Calculated properties

| Crystal | Space group | Method | Remark | Result | measured |
|---|---|---|---|---|---|
| YAlO3 (yttrium orthoaluminate) | #62 | rVV10 | - | bulk modulus K 190 GPa | bulk modulus 192 GPa (GdFeO3-type perovskite, isothermal, from high-pressure compression) |
| L10 platinum manganese | - | BEEF-vdW | - | Mn spin moment 3.86 μB | ordered moment 4.3 μB (powder, for Mn, 295 K, neutron diffraction) |
| KInS2 (potassium indium sulfide) | #15 | DFT-PBEsol | - | theoretical E_g^dir 2.11 eV | - |
| natalyite (VNaSi2O6) | - | vdW-DF2 | - | G_iso 66.8 GPa; Young's modulus of a randomly oriented polycrystal 167 GPa; isotropic Poisson ratio ν 0.248; stiffness matrix element C11 202 GPa; stiffness matrix element C12 80.0 GPa; stiffness matrix element C13 47.9 GPa | - |
| rock-salt niobium carbide | - | DFT (LDA) | without LO-TO splitting | ω_max(Γ) 551 cm^-1 | zone-centre TO phonon 17 THz (zone-centre optical mode, TO and LO not distinguished) |
| CuPbAsS3 | #31 | RPBE | - | cell length a 7.764 Å; b lattice parameter 8.475 Å; length of lattice vector c 9.390 Å | a = 7.634, b = 8.076, c = 8.737 Å (diffraction, on the paper's own axes) |
| rhombohedral Bi | R-3m | vdW-DF2 | - | mean atomic volume 42 A^3/atom | volume 34.99 Å³/atom (4 K, diffraction) |
| CdNa2Ge2S6 | #9 | DFT-PBE | - | theoretical VBM–CBM gap 2.2 eV | - |
| HfAu2 | I4/mmm | HSE06+D3 | - | cell length a 3.495 Å; length of lattice vector c 8.642 Å | a = 3.527, c = 8.663 Å (MoSi2 type) |
| intermetallic CaBi2 | #63 | HSE06+D3 | - | cell length a 4.665 Å; b lattice parameter 16.462 Å; length of lattice vector c 4.452 Å | a = 4.696, b = 17.081, c = 4.611 Å (orthorhombic ZrSi2 type, 300 K, powder XRD, on the paper's own axes) |
| KPb2Cl5 (potassium lead chloride) | #14 | AM05 | it relaxed far from the starting structure | cell length a 8.854 Å; b lattice parameter 8.067 Å; length of lattice vector c 12.609 Å; angle between the a and c axes 90.19 ° | - |
| karrooite (magnesium dititanate) | #63 | BEEF-vdW | - | cell length a 3.751 Å; b lattice parameter 9.847 Å; length of lattice vector c 10.186 Å | a = 3.739, b = 9.719, c = 10.016 Å (powder XRD, on the paper's own axes) |
| B20 iron germanide | - | OFR2 | - | mean atomic volume 12 A^3/atom | volume 12.89 Å³/atom (diffraction) |
| Cr3B4 | Immm | vdW-DF-cx | - | formation energy from the elements -0.5 eV atom⁻¹ | formation enthalpy -0.4163 eV/atom (orthorhombic, 298 K) |
| wolframite indium tantalate | #13 | BEEF-vdW | - | mean atomic volume 13 A^3/atom | volume 11.98 Å³/atom (diffraction) |
| intermetallic Ru3Sn7 | #229 | vdW-DF-cx | - | cell length a 9.361 Å | a = 9.35 Å (D8f) |